AM05 predicts that W3Sn in Pm-3n has an E_f of 0.3 eV per atom.
r2SCAN gives CdTiO3 in R3c an E_f of -2.5 eV per atom. In the lab, CdTiO3 (R-3) shows a formation enthalpy of -1231 kJ/mol (298 K, Barin's thermochemical tables).
MACE-MPA-0+D3(BJ) (machine-learned potential) predicts that Mo3WTe2S2Se4 in Pm (2 + 2 superlattice) has an E_f of -0.6 eV per atom.
r2SCAN-L gives TiIr5 in Cmmm (remark: doubtful: it includes the strain energy of another functional's geometry) an E_f of -0.5 eV per atom.
PBEsol predicts that CaCdSi2O6 in P4/mmm ((2+2) SL) has an E_f of -2.4 eV per atom.
MS-B86bl predicts that Ti3Te in Cmcm (remark: doubtful: it includes the strain energy of another functional's geometry) has an E_f of -0.4 eV per atom.
HSE06 predicts that MgZnPd6Cu4 in P-3m1 ((1+1) SL) (remark: doubtful: it includes the strain energy of another functional's geometry) has an E_f of -0.5 eV per atom.
rev-vdW-DF2 predicts that CoRuCuAl2 in P4mm ((1+1) SL) (remark: doubtful: it includes the strain energy of another functional's geometry) has an E_f of -0.3 eV per atom.